Calculations on monoclinic Y4PtTeS2 (space group #10) with DFT (r2SCAN) yield a volume-normalized absorption cross section of a small nanosphere in water (400–700 nm) of 19 μm²/μm³ and a volume-normalized absorption cross section of a small nanosphere in water (700–1350 nm) of 13 μm²/μm³.
Calculations on monoclinic FeNi3Rh2 (space group #12) with DFT (r2SCAN) yield a free-carrier plasma frequency of 4.75 eV, an RMS Fermi velocity of 3.62 ×10⁵ m/s, an electrical resistivity times electron MFP of 9.57 ×10⁻¹⁶ Ω m², a minimum unscreened plasma frequency of 3.86 eV, a plasma frequency along the direction where it is highest of 5.94 eV and a resistivity × MFP along the best axis of 6.23 ×10⁻¹⁶ Ω m².
Calculations on La2Br5 (space group P21/m) with r2SCAN+rVV10 yield a volume per atom of 32.0 Å3/atom. As measured, it has a volume of 32.13 Å³/atom (diffraction).
Calculations on monoclinic TlRu(SO4)2 (space group #12) with DFT (r2SCAN) yield a principal component of the electric field gradient at the sulfur site of -2.54 ×10²¹ V/m², an asymmetry parameter η of the S EFG tensor of 0.08, an absolute value of the nuclear quadrupole coupling constant of sulfur of 4.25 MHz and a highest pure quadrupole resonance frequency of sulfur of 2.13 MHz.
With DFT (r2SCAN), we obtain for Ba10Ta10O21N9 (space group Pmmm) a free-carrier plasma frequency of 1.50 eV, an RMS Fermi velocity of 4.07 ×10⁵ m/s, an electrical resistivity times electron MFP of 95.1 ×10⁻¹⁶ Ω m², a minimum unscreened plasma frequency of 0.03 eV, a plasma frequency along the direction where it is highest of 1.84 eV and a resistivity × MFP along the best axis of 63.3 ×10⁻¹⁶ Ω m².
With DFT (r2SCAN), we obtain for hexagonal SrGaGe (space group #194) a mean interband ε″ (800–2500 nm) of 14.
Calculations on SrZnOS (space group Cmc21) with DFT (r2SCAN) yield a conduction-band density-of-states effective mass of 0.30 m₀, a conduction-band effective DOS at 300 K of 4.1e+18 per cm³, an energy distance from the lowest conduction band to the next of 1.48 eV, a hole effective mass of 1.4 m₀, a hole DOS mass m_dh of 2.0 m₀ and an effective DOS N_v (T = 300 K) of 7.3e+19 per cm³.
With DFT (r2SCAN), we obtain for AgNb(AsO4)2 (space group P-3m1) an energy above hull (E_hull) of 74 meV atom⁻¹, a cohesive energy E_c of 4.72 eV atom⁻¹ and a volumetric mass density of 4.76 g/cm^3.
Calculations on Ni8Sn2Sb (space group Immm) with DFT (r2SCAN) yield a free-carrier plasma frequency of 4.24 eV, an RMS Fermi velocity of 3.92 ×10⁵ m/s, an electrical resistivity times electron MFP of 11.5 ×10⁻¹⁶ Ω m², a minimum unscreened plasma frequency of 3.64 eV, a plasma frequency along the direction where it is highest of 5.17 eV and a resistivity × MFP along the best axis of 7.74 ×10⁻¹⁶ Ω m².
Calculations on triclinic C16H14N2O2 (space group #2) with r2SCAN+rVV10 yield a volume per atom of 8.9 Å3/atom.
With DFT (r2SCAN), we obtain for tetragonal Nb5Fe4Si4 (space group #87) a ρλ along the worst axis of 31.2 ×10⁻¹⁶ Ω m².
Calculations on BaPt3In4 (space group P4/mmm) with DFT (r2SCAN) yield a density of states at the Fermi level with spin-orbit coupling of 0.50 per eV per atom.
Calculations on monoclinic SbHSF10 (space group #14) with r2SCAN+rVV10 yield a per-atom electron population of the occupied Sb(5s) states of 0.6, a centroid of the occupied Sb 5s PDOS (E_VBM = 0) of -6.60 eV, a per-atom electron population of the occupied Sb(5p) states of 0.8, a centroid of the occupied Sb 5p PDOS (E_VBM = 0) of -3.35 eV, a per-atom electron population of the occupied H(1s) states of 0.2 and a centroid of the occupied H 1s PDOS (E_VBM = 0) of -4.90 eV.
With DFT (r2SCAN), we obtain for Y2ZnC (space group P63/mmc) a partial DOS of Y 4d states at E_F per eV and Y atom of 0.27, a partial DOS of Zn 3d states at E_F per eV and Zn atom of 0.003 and a partial DOS of C 2p states at E_F per eV and C atom of 0.030.
With hybrid DFT (HSE06), we obtain for KBC4O8 (space group Cmcm) a theoretical smallest direct gap of 5.38 eV and a theoretical energy gap including spin-orbit interaction of 5.38 eV.
With r2SCAN shifted to the HSE06 gap, we obtain for AgIrF6 (space group I-4m2) a theoretical blueshift of the absorption onset from the bandgap of 0.47 eV, a direct optical absorption onset E_onset at 10 μm⁻¹ of 2.97 eV, an absorption coefficient at 589 nm from direct transitions of 0.11 per μm and an ideal PCE at 0.5 μm absorber thickness (direct transitions only) of 11.1 %.